Benchmark for K3Cu3P2 (R-3m)

Volume
- calculated, PBE: 23.96 Å³/atom
- calculated, r2SCAN+rVV10: 22.58 Å³/atom
- calculated, LDA: 21.23 Å³/atom
- calculated, PET-OMAD-S (machine-learned potential): 22.42 Å³/atom
- calculated, HSEsol: 22.86 Å³/atom
- calculated, optB86b-vdW: 22.69 Å³/atom
- calculated, r2SCAN: 23.13 Å³/atom
- calculated, MACE-MPA-0 (machine-learned potential): 23.84 Å³/atom
- calculated, PET-OMat-S+D3(BJ) (machine-learned potential): 22.03 Å³/atom
- calculated, r2SCAN+D4: 22.71 Å³/atom
- calculated, PBEsol: 22.43 Å³/atom
- calculated, HSE06: 23.87 Å³/atom
- calculated, WC: 22.13 Å³/atom
- calculated, PBEsol+D3(BJ): 20.93 Å³/atom
- lab: 23.53 Å³/atom (diffraction)

Lattice constant a
- calculated, PBEsol: 5.607 Å
- calculated, r2SCAN: 5.665 Å
- calculated, HSE06: 5.76 Å
- lab: 5.72 Å (diffraction)

Lattice constant c
- calculated, HSE06: 19.96 Å
- calculated, PBEsol: 19.82 Å
- calculated, r2SCAN: 19.95 Å
- lab: 19.93 Å (diffraction)